When a (001)-oriented film of titania (approx. thickness 14 Å, Se instead of the outermost O) is calculated with DFT (LDA), the theoretical minimum direct energy gap is 1.804 eV.

We ran PBEsol+D3 on a Sn substitutional on In (site 1 of 2) in InGa₂N₃ in P3m1, #156 (1 out of 6) (remark: doubtful: it includes the strain energy of another functional's geometry) and found that its substitutional energy is 0.21 eV.

We ran HSE06@PBE on the (10-10) surface of wurtzite GaN in P63mc (5.6 Å film) and found that its electron affinity χ is 3.63 eV. In experiments on the (10-10) surface of GaN (P63mc), the electron affinity is 4.06 eV ((10-10) face, scanning tunnelling spectroscopy in vacuum).

We ran DFT-r2SCAN on the (112̄0) surface of ordered Si₀.₅Ge₀.₂₅Sn₀.₂₅ in P3m1, #156 (6.2 Å layer with hydrogen surface passivation) and found that its electron affinity χ is 2.94 eV.

We ran DFT (LDA) on the (110) surface of CoNiSi₂ in Pmm2, #25 (film thickness 8.7 Å) (remark: doubtful: it includes the strain energy of another functional's geometry) and found that its γ_surf is 1.61 J m-2.

When S substituting for C in Hf2CO in R-3m (14.3% S) is calculated with DFT-PBEsol, the lattice constant a is 3.276 Å, the unit cell dimension c is 15.88 Å, the average distance from the dopant site to its 6 nearest neighbors is 2.417 Å and the change in cell volume per atom is 2.732 %.

We ran DFT-PBE on the (010) surface of AgAl3 in C2/m (7.4 Å film) and found that its electron work function is 4.06 eV.

We ran DFT-PBE on a vanadium substitutional on W in strontium tungsten oxide in I4₁/amd, #141 (12.5% V doping) and found that its total spin magnetic moment of the cell is 1 Bohr magnetons and its highest spin magnetic moment among all atomic sites is 0.205 Bohr magnetons.

We ran DFT-PBEsol on Pd₂Au₃ in C2/m, #12 and found that its volume per atom is 16.2 Å³ per atom.

We ran DFT-PBE on NbRu2Al in Fm-3m and found that its D(E) averaged from about 0.2 eV below to about 0.2 eV above E_F is 0.075 states/eV per atom.

When the (100) surface of tetragonal hafnium dioxide (film thickness 5.4 Å) is calculated with WC (remark: doubtful: it includes the strain energy of another functional's geometry), the γ_surf is 2.05 J m-2.

When a Nb substitutional on Hf (site 2 of 2) in ordered Hf₀.₇₅Zr₀.₂₅O₂ in Pmm2, #25 (1 out of 6) is calculated with DFT-PBEsol, the highest spin magnetic moment among all atomic sites is 0.731 Bohr magnetons.